Simulation summary

r2SCAN meta-GGA gives monoclinic diiodine pentoxide (I2O5) (Cm, no. 8) a volume of 18.3 Å³/atom.
r2SCAN meta-GGA predicts that hexagonal sodium arsenide (Na3As) (P6_3/mmc, no. 194) has a volume of 24.7 Å³/atom. In the lab, Na3As (P63/mmc) shows a volume of 25.17 Å³/atom (diffraction).